At the HSE06@PBE level, a (1 0 0)-oriented KLaHf2O6 surface [I-42m] (11.4 Å thick) shows a theoretical band gap Eg of 5.54 eV.
At the DFT (PBEsol) level, a (1 0 0)-oriented W2Co2CSe surface [Pmn2_1] (3.8 Å thick) shows a theoretical band gap Eg of 0.00 eV.
At the HSE06@PBE level, a sheet of GaSBr [Pmmn] (2 ML) shows a theoretical band gap Eg of 2.24 eV.
According to PBE0@PBE, a (0 1 0)-oriented GeSiO4 surface [Cmmm] (9.2 Å thick) has a theoretical band gap Eg of 4.69 eV.
At the optB88-vdW level, a (10-10)-oriented HfZr2N3 surface [P-3m1] (5.6 Å thick) shows a theoretical band gap Eg of 0.00 eV.
According to PBEsol0, GaAlAsSb [P3m1] has a theoretical band gap Eg of 1.62 eV.
According to DFT (PBE), the (100) surface of GaAlN2 [Pmn21] (6.3 Å film) has a theoretical band gap Eg of 2.20 eV.
According to GFN1-xTB (tight binding), a sheet of B3P2N has a theoretical band gap Eg of 0.84 eV.
At the HSE03 level, ScSbSeTe2 [R3m] shows a theoretical band gap Eg of 1.25 eV.
According to WC, BeGeAs2 [R3m] has a theoretical band gap Eg of 0.00 eV.
According to WC, a (0 0 1)-oriented diamond cubic silicon surface [Fd-3m] (6.8 Å thick hydrogen-passivated film) has a theoretical band gap Eg of 1.56 eV. In the lab, bulk Si (diamond, Fd-3m) shows a band gap of 1.17 eV.
At the revPBE+D3(BJ) level, In3Ga3Se4Te2 [Cm] shows a theoretical band gap Eg of 0.45 eV.
At the PBE0@PBE level, LiNbO3-type lithium tantalate shows a theoretical band gap Eg of 6.33 eV. In the lab, it shows a band gap of 4.6 eV.
According to DFT (PBEsol), a (0 0 1)-oriented FeB-type YNi surface [Pnma] (8.1 Å thick) has a theoretical band gap Eg of 0.00 eV.
According to HSE06@PBE, orthorhombic ZnGeN2 [Pna21] has a theoretical band gap Eg of 3.26 eV. In the lab, it shows a band gap of 3.4 eV (direct).
According to HSE06@PBE, the (1 1 0) face of hafnium silicate (HfSiO4) [I4_1/amd] (7.0 Å thick) has a theoretical band gap Eg of 5.99 eV. As measured, bulk HfSiO4 (amorphous) has a band gap of 6.0 eV.
According to DFT-LDA, the (1 1 0) face of zinc telluride (ZnTe) [F-43m] (12.7 Å thick) has a theoretical band gap Eg of 1.69 eV. As measured, bulk ZnTe (sphalerite, F-43m) has a band gap of 2.25 eV (at Γ).
According to DFT (PBE), a (1 0 0)-oriented Ga2PAs surface [Pmn2_1] (7.9 Å thick) has a theoretical band gap Eg of 1.57 eV. Experimentally, bulk Ga2PAs (alloy, F-43m) has a band gap of 2.0 eV (300 K).
According to DFT (PBE), a (001) film of VPt2 (about 13 Å thick, with Ni for the outermost Pt) has a theoretical band gap Eg of 0.00 eV.
At the PW91 level, MgCd [Amm2] shows a theoretical band gap Eg of 0.00 eV.
At the r2SCAN meta-GGA level, ScInAlGaN4 [Pm] shows a theoretical band gap Eg of 2.30 eV.
According to HSE06 hybrid DFT, Cs2KGaCl6 [F-43m] has a theoretical band gap Eg of 5.27 eV.
According to DFT (PBEsol), YGaO3 [R3c] has a theoretical band gap Eg of 3.79 eV.
According to HSE06@PBE, 3R-tungsten disulfide [R3m] has a theoretical band gap Eg of 1.35 eV. Experiment gives it an optical gap of 2.07 eV (3R).